Calculated properties

monoclinic Zn3TeS2 (space group Cc); r2SCAN; lattice thermal conductivity along the a axis at 300 K from the Boltzmann transport equation with r2SCAN 14.67 W/m-K; lattice thermal conductivity along the b axis at 300 K (BTE, r2SCAN) 12.56 W/m-K; κph ∥ c (300 K, BTE, r2SCAN) 13.84 W/m-K; Λ50 at 300 K (phonon BTE, r2SCAN) 219.0 nm; direction-averaged phonon thermal conductivity of the isotopically pure crystal at 300 K from the Boltzmann transport equation with r2SCAN 14.42 W/m-K; four-phonon contribution to the total scattering rate of heat-carrying phonons at 300 K (BTE, r2SCAN) 16.9 %
MgBe2Se3 (space group Cc); r2SCAN; lattice thermal conductivity along the a axis at 300 K from the Boltzmann transport equation with r2SCAN 20.00 W/m-K; lattice thermal conductivity along the b axis at 300 K (BTE, r2SCAN) 18.92 W/m-K; κph ∥ c (300 K, BTE, r2SCAN) 19.26 W/m-K; Λ50 at 300 K (phonon BTE, r2SCAN) 152.3 nm; direction-averaged phonon thermal conductivity of the isotopically pure crystal at 300 K from the Boltzmann transport equation with r2SCAN 21.49 W/m-K; four-phonon contribution to the total scattering rate of heat-carrying phonons at 300 K (BTE, r2SCAN) 6.5 %
perovskite ScYO3; r2SCAN; lattice thermal conductivity along the a axis at 300 K from the Boltzmann transport equation with r2SCAN 3.72 W/m-K; lattice thermal conductivity along the b axis at 300 K (BTE, r2SCAN) 3.33 W/m-K; κph ∥ c (300 K, BTE, r2SCAN) 3.55 W/m-K; Λ50 at 300 K (phonon BTE, r2SCAN) 27.0 nm; direction-averaged phonon thermal conductivity of the isotopically pure crystal at 300 K from the Boltzmann transport equation with r2SCAN 3.54 W/m-K; four-phonon contribution to the total scattering rate of heat-carrying phonons at 300 K (BTE, r2SCAN) 16.6 % [observed: ScYO3 (cubic sesquioxide, Ia-3): thermal conductivity = 4.1 W/(m K) (single crystal, undoped)]
trigonal ordered Cd0.2Zn0.8S (space group P3m1); r2SCAN; lattice thermal conductivity along the a axis at 300 K from the Boltzmann transport equation with r2SCAN 13.09 W/m-K; lattice thermal conductivity along the b axis at 300 K (BTE, r2SCAN) 13.09 W/m-K; κph ∥ c (300 K, BTE, r2SCAN) 7.30 W/m-K; Λ50 at 300 K (phonon BTE, r2SCAN) 143.5 nm; direction-averaged phonon thermal conductivity of the isotopically pure crystal at 300 K from the Boltzmann transport equation with r2SCAN 11.79 W/m-K; four-phonon contribution to the total scattering rate of heat-carrying phonons at 300 K (BTE, r2SCAN) 20.2 %
orthorhombic CaScO4B (space group Pnma); r2SCAN; lattice thermal conductivity along the a axis at 300 K from the Boltzmann transport equation with r2SCAN 2.53 W/m-K; lattice thermal conductivity along the b axis at 300 K (BTE, r2SCAN) 4.24 W/m-K; κph ∥ c (300 K, BTE, r2SCAN) 2.81 W/m-K; Λ50 at 300 K (phonon BTE, r2SCAN) 9.5 nm; direction-averaged phonon thermal conductivity of the isotopically pure crystal at 300 K from the Boltzmann transport equation with r2SCAN 3.30 W/m-K; four-phonon contribution to the total scattering rate of heat-carrying phonons at 300 K (BTE, r2SCAN) 13.8 %
orthorhombic SnZnAsP (space group I212121); r2SCAN+rVV10; lattice thermal conductivity along the a axis at 300 K from the Boltzmann transport equation with r2SCAN 24.44 W/m-K; lattice thermal conductivity along the b axis at 300 K (BTE, r2SCAN) 25.98 W/m-K; κph ∥ c (300 K, BTE, r2SCAN) 23.39 W/m-K; Λ50 at 300 K (phonon BTE, r2SCAN) 719.7 nm; direction-averaged phonon thermal conductivity of the isotopically pure crystal at 300 K from the Boltzmann transport equation with r2SCAN 25.46 W/m-K; four-phonon contribution to the total scattering rate of heat-carrying phonons at 300 K (BTE, r2SCAN) 12.0 % [observed: SnZnAsP (alloy, I-42d): thermal conductivity = 2.3 W/(m K) (300 K, flash thermal diffusivity)]
rhombohedral AlZnAsS (space group R3m); r2SCAN; lattice thermal conductivity along the a axis at 300 K from the Boltzmann transport equation with r2SCAN 17.54 W/m-K; lattice thermal conductivity along the b axis at 300 K (BTE, r2SCAN) 17.54 W/m-K; κph ∥ c (300 K, BTE, r2SCAN) 17.58 W/m-K; Λ50 at 300 K (phonon BTE, r2SCAN) 181.4 nm; direction-averaged phonon thermal conductivity of the isotopically pure crystal at 300 K from the Boltzmann transport equation with r2SCAN 18.11 W/m-K; four-phonon contribution to the total scattering rate of heat-carrying phonons at 300 K (BTE, r2SCAN) 11.4 %
beta-Ca3N2; r2SCAN; lattice thermal conductivity along the a axis at 300 K from the Boltzmann transport equation with r2SCAN 7.05 W/m-K; lattice thermal conductivity along the b axis at 300 K (BTE, r2SCAN) 7.05 W/m-K; κph ∥ c (300 K, BTE, r2SCAN) 8.26 W/m-K; Λ50 at 300 K (phonon BTE, r2SCAN) 35.7 nm; direction-averaged phonon thermal conductivity of the isotopically pure crystal at 300 K from the Boltzmann transport equation with r2SCAN 7.54 W/m-K; four-phonon contribution to the total scattering rate of heat-carrying phonons at 300 K (BTE, r2SCAN) 3.3 %
trigonal Mg4Bi2O9 (space group P-3c1); r2SCAN; lattice thermal conductivity along the a axis at 300 K from the Boltzmann transport equation with r2SCAN 7.49 W/m-K; lattice thermal conductivity along the b axis at 300 K (BTE, r2SCAN) 7.49 W/m-K; κph ∥ c (300 K, BTE, r2SCAN) 9.07 W/m-K; Λ50 at 300 K (phonon BTE, r2SCAN) 94.7 nm; direction-averaged phonon thermal conductivity of the isotopically pure crystal at 300 K from the Boltzmann transport equation with r2SCAN 8.09 W/m-K; four-phonon contribution to the total scattering rate of heat-carrying phonons at 300 K (BTE, r2SCAN) 2.9 %
tetragonal In2CuAsS2 (space group I-4m2); r2SCAN (remark: without scattering by electrons); lattice thermal conductivity along the a axis at 300 K from the Boltzmann transport equation with r2SCAN 6.83 W/m-K; lattice thermal conductivity along the b axis at 300 K (BTE, r2SCAN) 6.83 W/m-K; κph ∥ c (300 K, BTE, r2SCAN) 4.92 W/m-K; direction-averaged phonon thermal conductivity of the isotopically pure crystal at 300 K from the Boltzmann transport equation with r2SCAN 6.21 W/m-K; lattice contribution to the thermal conductivity at 300 K, maximized over direction (Boltzmann equation, r2SCAN functional) 6.83 W/m-K
tetragonal In2AgSbTe2 (space group I-4m2); r2SCAN+rVV10; lattice thermal conductivity along the a axis at 300 K from the Boltzmann transport equation with r2SCAN 2.50 W/m-K; lattice thermal conductivity along the b axis at 300 K (BTE, r2SCAN) 2.50 W/m-K; κph ∥ c (300 K, BTE, r2SCAN) 1.55 W/m-K; Λ50 at 300 K (phonon BTE, r2SCAN) 33.1 nm; direction-averaged phonon thermal conductivity of the isotopically pure crystal at 300 K from the Boltzmann transport equation with r2SCAN 2.19 W/m-K; four-phonon contribution to the total scattering rate of heat-carrying phonons at 300 K (BTE, r2SCAN) 31.5 %
tetragonal Ti4CaO9 (space group P4/n); r2SCAN; lattice thermal conductivity along the a axis at 300 K from the Boltzmann transport equation with r2SCAN 6.11 W/m-K; lattice thermal conductivity along the b axis at 300 K (BTE, r2SCAN) 6.11 W/m-K; κph ∥ c (300 K, BTE, r2SCAN) 4.10 W/m-K; Λ50 at 300 K (phonon BTE, r2SCAN) 22.3 nm; direction-averaged phonon thermal conductivity of the isotopically pure crystal at 300 K from the Boltzmann transport equation with r2SCAN 5.50 W/m-K; four-phonon contribution to the total scattering rate of heat-carrying phonons at 300 K (BTE, r2SCAN) 4.8 %
orthorhombic CuY4S3 (space group Cmmm); r2SCAN (remark: without scattering by electrons; metallic, and in good metals electrons carry most of the heat; the lattice part leaves out scattering by electrons, so may be too high); lattice thermal conductivity along the a axis at 300 K from the Boltzmann transport equation with r2SCAN 13.38 W/m-K; lattice thermal conductivity along the b axis at 300 K (BTE, r2SCAN) 13.02 W/m-K; κph ∥ c (300 K, BTE, r2SCAN) 13.92 W/m-K; direction-averaged phonon thermal conductivity of the isotopically pure crystal at 300 K from the Boltzmann transport equation with r2SCAN 13.53 W/m-K; lattice contribution to the thermal conductivity at 300 K, maximized over direction (Boltzmann equation, r2SCAN functional) 13.92 W/m-K
CaMg(AsO4)F (space group C2/c); r2SCAN; lattice thermal conductivity along the a axis at 300 K from the Boltzmann transport equation with r2SCAN 2.64 W/m-K; lattice thermal conductivity along the b axis at 300 K (BTE, r2SCAN) 2.34 W/m-K; κph ∥ c (300 K, BTE, r2SCAN) 2.22 W/m-K; Λ50 at 300 K (phonon BTE, r2SCAN) 3.6 nm; direction-averaged phonon thermal conductivity of the isotopically pure crystal at 300 K from the Boltzmann transport equation with r2SCAN 2.46 W/m-K; four-phonon contribution to the total scattering rate of heat-carrying phonons at 300 K (BTE, r2SCAN) 16.5 %
tetragonal ordered AgIn0.5Ga0.5Te2 (space group I-4); r2SCAN+rVV10; lattice thermal conductivity along the a axis at 300 K from the Boltzmann transport equation with r2SCAN 1.50 W/m-K; lattice thermal conductivity along the b axis at 300 K (BTE, r2SCAN) 1.50 W/m-K; κph ∥ c (300 K, BTE, r2SCAN) 1.42 W/m-K; Λ50 at 300 K (phonon BTE, r2SCAN) 67.7 nm; direction-averaged phonon thermal conductivity of the isotopically pure crystal at 300 K from the Boltzmann transport equation with r2SCAN 1.48 W/m-K; four-phonon contribution to the total scattering rate of heat-carrying phonons at 300 K (BTE, r2SCAN) 28.7 %
monoclinic Ga2SrO4 (space group P21/m); r2SCAN; lattice thermal conductivity along the a axis at 300 K from the Boltzmann transport equation with r2SCAN 10.86 W/m-K; lattice thermal conductivity along the b axis at 300 K (BTE, r2SCAN) 8.76 W/m-K; κph ∥ c (300 K, BTE, r2SCAN) 6.80 W/m-K; Λ50 at 300 K (phonon BTE, r2SCAN) 49.8 nm; direction-averaged phonon thermal conductivity of the isotopically pure crystal at 300 K from the Boltzmann transport equation with r2SCAN 8.81 W/m-K; four-phonon contribution to the total scattering rate of heat-carrying phonons at 300 K (BTE, r2SCAN) 4.2 %
tetragonal GaMg2CuSe4 (space group I-42m); r2SCAN; lattice thermal conductivity along the a axis at 300 K from the Boltzmann transport equation with r2SCAN 5.91 W/m-K; lattice thermal conductivity along the b axis at 300 K (BTE, r2SCAN) 5.91 W/m-K; κph ∥ c (300 K, BTE, r2SCAN) 5.49 W/m-K; Λ50 at 300 K (phonon BTE, r2SCAN) 95.0 nm; direction-averaged phonon thermal conductivity of the isotopically pure crystal at 300 K from the Boltzmann transport equation with r2SCAN 5.88 W/m-K; four-phonon contribution to the total scattering rate of heat-carrying phonons at 300 K (BTE, r2SCAN) 16.7 %
kyawthuite (BiSbO4); r2SCAN; lattice thermal conductivity along the a axis at 300 K from the Boltzmann transport equation with r2SCAN 8.52 W/m-K; lattice thermal conductivity along the b axis at 300 K (BTE, r2SCAN) 6.91 W/m-K; κph ∥ c (300 K, BTE, r2SCAN) 9.54 W/m-K; Λ50 at 300 K (phonon BTE, r2SCAN) 33.8 nm; direction-averaged phonon thermal conductivity of the isotopically pure crystal at 300 K from the Boltzmann transport equation with r2SCAN 7.95 W/m-K; four-phonon contribution to the total scattering rate of heat-carrying phonons at 300 K (BTE, r2SCAN) 8.3 %
Mg2InSbO6 (space group R3); r2SCAN; lattice thermal conductivity along the a axis at 300 K from the Boltzmann transport equation with r2SCAN 11.20 W/m-K; lattice thermal conductivity along the b axis at 300 K (BTE, r2SCAN) 11.20 W/m-K; κph ∥ c (300 K, BTE, r2SCAN) 12.30 W/m-K; Λ50 at 300 K (phonon BTE, r2SCAN) 79.0 nm; direction-averaged phonon thermal conductivity of the isotopically pure crystal at 300 K from the Boltzmann transport equation with r2SCAN 11.63 W/m-K; four-phonon contribution to the total scattering rate of heat-carrying phonons at 300 K (BTE, r2SCAN) 3.0 %
trigonal ReCrSrO6 (space group P312); r2SCAN (remark: without scattering by spins); lattice thermal conductivity along the a axis at 300 K from the Boltzmann transport equation with r2SCAN 5.02 W/m-K; lattice thermal conductivity along the b axis at 300 K (BTE, r2SCAN) 5.02 W/m-K; κph ∥ c (300 K, BTE, r2SCAN) 3.17 W/m-K; direction-averaged phonon thermal conductivity of the isotopically pure crystal at 300 K from the Boltzmann transport equation with r2SCAN 4.42 W/m-K; lattice contribution to the thermal conductivity at 300 K, maximized over direction (Boltzmann equation, r2SCAN functional) 5.02 W/m-K
TbMoO4Cl (space group C2/m); r2SCAN; lattice thermal conductivity along the a axis at 300 K from the Boltzmann transport equation with r2SCAN 1.97 W/m-K; lattice thermal conductivity along the b axis at 300 K (BTE, r2SCAN) 1.82 W/m-K; κph ∥ c (300 K, BTE, r2SCAN) 2.21 W/m-K; Λ50 at 300 K (phonon BTE, r2SCAN) 16.4 nm; direction-averaged phonon thermal conductivity of the isotopically pure crystal at 300 K from the Boltzmann transport equation with r2SCAN 2.05 W/m-K; four-phonon contribution to the total scattering rate of heat-carrying phonons at 300 K (BTE, r2SCAN) 20.7 %
monoclinic Pb2TeO5 (space group C2/c); r2SCAN; lattice thermal conductivity along the a axis at 300 K from the Boltzmann transport equation with r2SCAN 1.25 W/m-K; lattice thermal conductivity along the b axis at 300 K (BTE, r2SCAN) 1.24 W/m-K; κph ∥ c (300 K, BTE, r2SCAN) 1.89 W/m-K; Λ50 at 300 K (phonon BTE, r2SCAN) 2.9 nm; direction-averaged phonon thermal conductivity of the isotopically pure crystal at 300 K from the Boltzmann transport equation with r2SCAN 1.39 W/m-K; four-phonon contribution to the total scattering rate of heat-carrying phonons at 300 K (BTE, r2SCAN) 17.4 %
CaGa2O4 (space group P21/m); r2SCAN; lattice thermal conductivity along the a axis at 300 K from the Boltzmann transport equation with r2SCAN 12.07 W/m-K; lattice thermal conductivity along the b axis at 300 K (BTE, r2SCAN) 8.18 W/m-K; κph ∥ c (300 K, BTE, r2SCAN) 7.39 W/m-K; Λ50 at 300 K (phonon BTE, r2SCAN) 44.8 nm; direction-averaged phonon thermal conductivity of the isotopically pure crystal at 300 K from the Boltzmann transport equation with r2SCAN 9.20 W/m-K; four-phonon contribution to the total scattering rate of heat-carrying phonons at 300 K (BTE, r2SCAN) 4.5 %
orthorhombic Zn3LaAs3 (space group Pnma); r2SCAN; lattice thermal conductivity along the a axis at 300 K from the Boltzmann transport equation with r2SCAN 1.21 W/m-K; lattice thermal conductivity along the b axis at 300 K (BTE, r2SCAN) 2.77 W/m-K; κph ∥ c (300 K, BTE, r2SCAN) 1.56 W/m-K; Λ50 at 300 K (phonon BTE, r2SCAN) 30.4 nm; direction-averaged phonon thermal conductivity of the isotopically pure crystal at 300 K from the Boltzmann transport equation with r2SCAN 1.86 W/m-K; four-phonon contribution to the total scattering rate of heat-carrying phonons at 300 K (BTE, r2SCAN) 7.5 %